HfSiC₂ (R3m, rhombohedral) (under biaxial strain of -0.5% in the (0001) plane) was studied in MACE-MPA-0 (machine-learned potential), where its strain energy equals 0.514 meV per atom and its average of the two in-plane principal stresses (tension taken as positive) equals -1.242 GPa.
MoTiSi (I4₁md, tetragonal) was studied in DFT-PBEsol, where its intraband plasma frequency ω_p (isotropic average) equals 2.759 eV, its bare in-plane plasma frequency ω_p,ab equals 3.002 eV, its intraband plasma energy for polarisation parallel to the c axis equals 2.192 eV, its orientationally averaged ρλ figure of merit equals 19.69 10⁻¹⁶ Ω m², its resistivity–mean free path product in the basal plane equals 17.38 10⁻¹⁶ Ω m² and its ρ_0λ along c equals 26.84 10⁻¹⁶ Ω m².
Within DFT-PBEsol, B2 MnV is found to have a lattice parameter a of 2.837 Å, a crystallographic density D_x of 7.700 g cm⁻³ and an average nearest-neighbor distance of 2.457 Å. In the lab, MnV (Pm-3m) shows a = 2.9 Å (diffraction).
epsilon-dititanium nitride was studied in DFT-PBEsol, where its density of electronic states g(E) within roughly 0.2 eV on either side of the Fermi level equals 0.466 states/eV per atom, its intraband plasma frequency ω_p (isotropic average) equals 3.930 eV, its bare in-plane plasma frequency ω_p,ab equals 3.222 eV, its intraband plasma energy for polarisation parallel to the c axis equals 5.057 eV, its orientationally averaged ρλ figure of merit equals 12.54 10⁻¹⁶ Ω m² and its resistivity–mean free path product in the basal plane equals 19.04 10⁻¹⁶ Ω m².